DFT results

LDA gives a free-standing 2D crystal of Mg1 O6 Si2 Sn1 in R3, No. 146 (1-layer slab) an effective mass of electrons of 1.32 m0.
PBEsol predicts that K<sub>2</sub>Ni<sub>3</sub>S<sub>4</sub> (potassium nickel sulfide) in Fddd, No. 70 has a cell volume per atom of 20.1 Å³ per atom. As measured, it has a volume of 20.80 Å³/atom (diffraction).
r2SCAN predicts that a neutral V<sub>As</sub> center (site 2 of 6) in ordered In<sub>0.125</sub>Al<sub>0.875</sub>As in Pmm2, No. 25 (32-site supercell) has a largest local magnetic moment (spin contribution) of 0.091 μB.
PBEsol gives the Ba-Sr-Ta-Ir compound Ba<sub>3</sub>SrTa<sub>4</sub>Ir<sub>4</sub> in I4mm, No. 107 a cell volume per atom of 25.9 Å³ per atom.
r2SCAN predicts that the (11-20) surface of Cr<sub>2</sub>C (dichromium carbide) in R-3m, No. 166 (5.5 Å thick) has a work function φ of 4.04 eV.
HSE06 gives a neutral Zn<sub>Hf</sub> center in ordered Hf<sub>0.5</sub>Zr<sub>0.5</sub>Zn in P4/mmm, No. 123 (32-atom simulation cell, with respect to the elemental phases) (remark: doubtful: it includes the strain energy of another functional's geometry) an energy of formation of 0.56 eV.
r2SCAN predicts that a neutral Sb<sub>Se</sub> center in a sheet of Sb1 Se2 (48-site supercell) (remark: doubtful) has a work function φ of 5.31 eV.
HSE06 predicts that the (010) surface of Pb4 S4 Se1 Sn1 in Cm, No. 8 (4.2 Å thick) has a calculated E<sub>g</sub> (direct) of 2.279 eV.
HSE06 predicts that a neutral V<sub>In</sub> center in Zr-In compound ZrIn<sub>6</sub> in Fm-3m, No. 225 (indium-rich, 28 atoms/cell) (remark: doubtful: it includes the strain energy of another functional's geometry) has an energy of formation of -0.02 eV.
r²SCAN+rVV10 gives the (110) surface of Mg2AuSn in P4/mmm (9.2 Å film) (remark: doubtful: it includes the strain energy of another functional's geometry) a γ<sub>surf</sub> of 0.85 J/m2.
PBEsol0 gives a Bi<sub>Nb</sub> center (6-fold site) in Ba<sub>5</sub>Nb<sub>4</sub>O<sub>15</sub> (barium niobium oxide) in P-3m1, No. 164 (1 in every 4 substituted) a calculated maximum bandgap in the neighbourhood of the Fermi energy of 4.041 eV and a calculated energy gap between occupied and unoccupied states of 4.041 eV. Measurements on undoped Ba5Nb4O15 (P-3m1) find a band gap of 3.78 eV (powder, diffuse reflectance).
HSE06 gives the Zr-Ti-Pt-Ni compound Zr<sub>5</sub>TiPt<sub>4</sub>Ni<sub>2</sub> in Pm, No. 6 (remark: doubtful: it includes the strain energy of another functional's geometry) a formation energy from the elements of -0.94 eV/atom.
PBEsol predicts that a neutral As-on-P antisite (site 1 of 6) in Ga3Al5P6As2 in Pm (32-atom cell, from the pure elements) has an energy of formation of 0.28 eV.
vdW-DF-C09 predicts that the (001) surface of Mn-Ir-Ni compound MnIr<sub>2</sub>Ni<sub>6</sub> in P-1, No. 2 (21.6 Å thick) (remark: not the ground state; doubtful) has a work function φ of 4.57 eV.
r²SCAN+rVV10 predicts that Ni2 Pt1 S1 Se2 Te3 in P1, No. 1 has a mass per unit volume of 7.956 g/cm3, an average nearest-neighbour interatomic distance of 2.437 Å, a lattice parameter along the a axis of 6.282 Å, a lattice parameter b of 6.314 Å, a c-axis lattice parameter of 6.317 Å and a mean Se–neighbor distance (3 nearest neighbors) of 2.494 Å.
r2SCAN gives the (11-20) surface of V4AuCuC2 in P-6m2 (7.2 Å film) a γ<sub>surf</sub> of 2.65 J/m2.
PBEsol predicts that Ti substituting for V in V in Im-3m (6.25% Ti) has a density of states N(E) averaged over approximately E<sub>F</sub> ± 0.4 eV of 1.641 states/eV per atom.
vdW-DF2 gives the (10-10) surface of Ti-Ta-Ru-Al compound Ti<sub>2</sub>TaRu<sub>6</sub>Al<sub>3</sub> in P-3m1, No. 164 (3.7 Å thick) a calculated E<sub>g</sub> of 0.00 eV.
PBEsol gives RhAuP2O8 in C2/m a density of states N(E) averaged over approximately E<sub>F</sub> ± 0.4 eV of 0.444 states/eV per atom.
LDA gives a neutral V<sub>Ga</sub> center in Sc-Ti-Ga compound ScTi<sub>2</sub>Ga<sub>4</sub> in I4/mmm, No. 139 (28-atom simulation cell, with respect to the elemental phases) (remark: doubtful: it includes the strain energy of another functional's geometry) an energy of formation of 2.63 eV.
PET-MAD-S 1.6 (machine-learned potential) predicts that the (110) surface of cubic Cs2NaAlF6 in Fm-3m (6.1 Å film) has a γ<sub>surf</sub> of 0.42 J/m2.
PBEsol predicts that the Fe-Pd-Ni compound FePd<sub>2</sub>Ni<sub>5</sub> in Pbam, No. 55 has a lattice parameter along the a axis of 5.083 Å, a lattice parameter b of 10.18 Å and a c-axis lattice parameter of 3.605 Å.
PBEsol predicts that RaIrPtSe5O in P1 has a density of states N(E) averaged over approximately E<sub>F</sub> ± 0.4 eV of 0.610 states/eV per atom.
MVS gives PtTe (platinum telluride) in R-3m, No. 166 a density of states N(E) averaged over approximately E<sub>F</sub> ± 0.4 eV of 0.416 states/eV per atom.